Simulation summary

r2SCAN run on In3P2As in #139 finished: cell parameter a = 3.935 Å, unit-cell parameter c = 16.68 Å, volumetric mass density = 6.188 g/cm³, average nearest-neighbour interatomic distance = 2.741 Å, min. internuclear distance = 2.721 Å
WC run on InGaPAs(11-20) surface in #160, 4.0 Å film finished: E_vac − E_CBM = 3.54 eV
PBE run on Hg4Te3Se in P-43m finished: maximum phonon frequency at Γ (simulation cell) = 135.7 cm^-1, enthalpy of mixing ΔH_mix from the F-43m end members HgTe and HgSe = 7.827 meV/atom
PBE run on rocksalt scandium mononitride(001) surface in #225, 18.1 Å film finished: E_vac − EF = 3.57 eV
PET-OMat-S (machine-learned potential) run on LiSrAl2InP4 in P-42m (remark: doubtful: the cell and its end members may not have kept one structure) finished: enthalpy of mixing ΔH_mix from the P-43m end members LiSrIn3P4 and LiSrAl3P4 = -12.03 meV/atom
PBEsol run on Ti2NbCN2(001) surface in #71, 9.1 Å film finished: average nearest-neighbour interatomic distance = 2.084 Å, film thickness t from the outermost nuclear positions = 7.561 Å, min. internuclear distance = 2.022 Å
r2SCAN run on aluminium nitride (AlN), neutral N-on-Al antisite defect in a sheet, 32-atom cell (remark: doubtful) finished: net μ_spin per cell = 0.123 Bohr magnetons, largest atomic spin magnetic moment = 0.024 Bohr magnetons
PBEsol run on Cd2PCl in #160, neutral Cd-on-P antisite defect, 28-atom cell finished: average nearest-neighbor outward relaxation at the defect site = -0.105 Å, maximum change in position of a host atom = 0.919 Å
HSE06@PBE run on SiO2 in Pna21, (100) surface, 5.1 Å film finished: E_vac − E_CBM = 2.26 eV [observed: SiO2 (amorphous): electron affinity 0.9 eV (298 K)]
PBEsol run on SnSSe in #5, Al replacing Sn (next to 2 S and 4 Se), 1 in 8 finished: theoretical largest spacing between adjacent energy levels near the Fermi level = 0.218 eV, theoretical ε(lowest unoccupied) − ε(highest occupied) = 0.000 eV [observed: SnSSe (alloy, P-3m1): band gap 1.59 eV (nanostructure, diffuse reflectance)]
r2SCAN run on RuS2 in Pnnm, Mn substituting for Ru, 1 in 8 finished: cell parameter a = 4.579 Å, unit-cell parameter b = 5.636 Å, unit-cell parameter c = 3.546 Å, average distance from the impurity site to the 6 nearest atoms = 2.309 Å, volume change per atom = -0.774 %
WC run on SrS2 in I4/mcm, neutral S vacancy, 24-atom cell, S-rich (remark: doubtful: it includes the strain energy of another functional's geometry) finished: defect formation enthalpy ΔHf = 1.24 eV